First-principles data

orthorhombic NiRu3Co2 [#38]
functional: r²SCAN
density of states within about 0.2 eV of the Fermi level: 1.061 states/eV per atom
spin polarisation near the Fermi level: -5.42 %
largest spin moment on one atom: 1.830 μB

tetragonal CdZn4Se5 [#139]
functional: r²SCAN
density of states within about 0.2 eV of the Fermi level: 0.264 states/eV per atom

In3P2As [I4/mmm]
functional: DFT-LDA
density of states within about 0.2 eV of the Fermi level: 0.533 states/eV per atom

orthorhombic WMoRuCu [#25]
functional: GGA-PBEsol
density of states within about 0.2 eV of the Fermi level: 0.748 states/eV per atom
mean Fermi velocity: 3.937 10⁵ m/s

Ag3In [I4/mmm], +1.6% uniaxial strain along [001], other dimensions held
functional: r²SCAN
density of states within about 0.2 eV of the Fermi level: 0.289 states/eV per atom
mean Fermi velocity: 12.94 10⁵ m/s
energy relative to the unstrained cell: 1.553 meV/atom
uniaxial stress, positive in tension: 1.595 GPa

tetragonal MgPd5Al4 [#123], biaxial ε_∥ = -3%, (100) plane
functional: r²SCAN
density of states within about 0.2 eV of the Fermi level: 0.327 states/eV per atom
mean in-plane stress, positive in tension: -4.166 GPa

orthorhombic Pd3Au [#65]
functional: GGA-PBEsol
density of states within about 0.2 eV of the Fermi level: 1.490 states/eV per atom
mean Fermi velocity: 2.754 10⁵ m/s
shear modulus (Hill average): 48.81 GPa
Young's modulus (Hill average): 135.2 GPa
Poisson's ratio (Hill average): 0.385
longitudinal speed of sound in a polycrystal: 4.299 km/s

rhombohedral InMgSb [#160], biaxial ε_∥ = -3.6%, (0001) plane
functional: WC
density of states within about 0.2 eV of the Fermi level: 0.354 states/eV per atom

hexagonal MoN [#194]
functional: MS1
density of states within about 0.2 eV of the Fermi level: 0.347 states/eV per atom

tetragonal ZrTaFe2Ir2Ga2 [#115]
functional: optB86b-vdW
density of states within about 0.2 eV of the Fermi level: 0.320 states/eV per atom
spin polarisation near the Fermi level: 70.68 %
largest spin moment on one atom: 0.555 μB

tetragonal In2GeS4 [#119]
functional: r2SCAN+rVV10
density of states within about 0.2 eV of the Fermi level: 0.123 states/eV per atom

Ni7AlGe2 [I4/mmm]
functional: DFT-LDA
density of states within about 0.2 eV of the Fermi level: 0.441 states/eV per atom

hexagonal CoNiMn2 [#187], constrained to the CoNiPt2 lattice
functional: TM
density of states within about 0.2 eV of the Fermi level: 0.869 states/eV per atom
spin polarisation near the Fermi level: -53.24 %
largest spin moment on one atom: 3.576 μB

BaCaNi2Si2 [P4mm]
functional: HSE
density of states within about 0.2 eV of the Fermi level: 0.464 states/eV per atom

hexagonal Ti6CuTe2 [#189], constrained to the Zr6CuTe2 lattice
functional: DFT-LDA
density of states within about 0.2 eV of the Fermi level: 1.123 states/eV per atom

monoclinic Li2GaMnSe4 [#10]
functional: r²SCAN
density of states within about 0.2 eV of the Fermi level: 0.206 states/eV per atom
spin polarisation near the Fermi level: 95.24 %
largest spin moment on one atom: 4.011 μB

Nd2CuO4 [I4/mmm], on the lattice of Dy2CuO4
functional: GGA-PBEsol
density of states within about 0.2 eV of the Fermi level: 1.649 states/eV per atom
spin polarisation near the Fermi level: 95.63 %
largest spin moment on one atom: 2.690 μB
measured: unstrained Nd2CuO4 (I4/mmm): ordered moment = 1.3 μB (for Nd, 0.4 K, neutron diffraction)

orthorhombic Co6PdNi [#25]
functional: GGA-PBEsol
density of states within about 0.2 eV of the Fermi level: 0.968 states/eV per atom
spin polarisation near the Fermi level: -69.06 %
largest spin moment on one atom: 1.678 μB

monoclinic TiZrSe2Te2 [#12], constrained to the HfZrSe2Te2 lattice
functional: r2SCAN+D3(BJ)
density of states within about 0.2 eV of the Fermi level: 0.203 states/eV per atom

monoclinic FePtNi4 [#12]
functional: GGA-PBEsol
density of states within about 0.2 eV of the Fermi level: 0.842 states/eV per atom
spin polarisation near the Fermi level: -56.19 %
largest spin moment on one atom: 2.818 μB

orthorhombic Ag2Al [#59], biaxial ε_∥ = -1.5%, (001) plane
functional: MS0
density of states within about 0.2 eV of the Fermi level: 0.308 states/eV per atom

orthorhombic MoRu2Co [#63]
functional: DFT-LDA
density of states within about 0.2 eV of the Fermi level: 0.710 states/eV per atom

cubic TaCo4Au [#216]
functional: DFT-LDA
density of states within about 0.2 eV of the Fermi level: 1.444 states/eV per atom
spin polarisation near the Fermi level: -57.08 %
largest spin moment on one atom: 0.643 μB

tetragonal La4O3 [#139], biaxial ε_∥ = +0.5%, (001) plane
functional: HSE
density of states within about 0.2 eV of the Fermi level: 0.486 states/eV per atom

Fe6GaGe [P4/mmm], -1.5% biaxial strain in the (001) plane
functional: GGA-PBEsol
density of states within about 0.2 eV of the Fermi level: 0.544 states/eV per atom
spin polarisation near the Fermi level: -57.11 %
largest spin moment on one atom: 2.257 μB
magnetocrystalline anisotropy (positive for an easy axis): 0.002 meV/atom
magnetocrystalline anisotropy per volume (positive for an easy axis): 0.022 MJ/m³
orbital moment of the most magnetic element: 0.059 μB

tetragonal La2Pd4CuGa3 [#115]
functional: mBEEF
density of states within about 0.2 eV of the Fermi level: 0.651 states/eV per atom

trigonal Sc2Ti3N4 [#164], under biaxial strain of +2% in the (0001) plane, other dimensions fixed
functional: r²SCAN
density of states within about 0.2 eV of the Fermi level: 0.419 states/eV per atom
energy relative to the unstrained cell: 14.00 meV/atom
mean in-plane stress, positive in tension: 10.03 GPa

hexagonal Mg4IrAuIn2 [#187]
functional: mBEEF
density of states within about 0.2 eV of the Fermi level: 0.349 states/eV per atom

cubic Ba4Ni [#221]
functional: HSE
density of states within about 0.2 eV of the Fermi level: 0.740 states/eV per atom
shear modulus (Hill average): 8.31 GPa
Young's modulus (Hill average): 20.57 GPa
elastic constant C11: 21.79 GPa
elastic constant C12: 8.66 GPa
elastic constant C44: 9.74 GPa

TiNiSi2 [P4/mmm]
functional: GGA-PBEsol
density of states within about 0.2 eV of the Fermi level: 0.485 states/eV per atom
mean Fermi velocity: 4.145 10⁵ m/s
shear modulus (Hill average): 53.16 GPa
Young's modulus (Hill average): 144.5 GPa
Poisson's ratio (Hill average): 0.359

tetragonal Sr2IrPt3In4 [#115]
functional: HSE
density of states within about 0.2 eV of the Fermi level: 0.376 states/eV per atom

Mn2Fe5Pt [P4mm]
functional: DFT-LDA
density of states within about 0.2 eV of the Fermi level: 1.313 states/eV per atom
spin polarisation near the Fermi level: 19.33 %
largest spin moment on one atom: 2.462 μB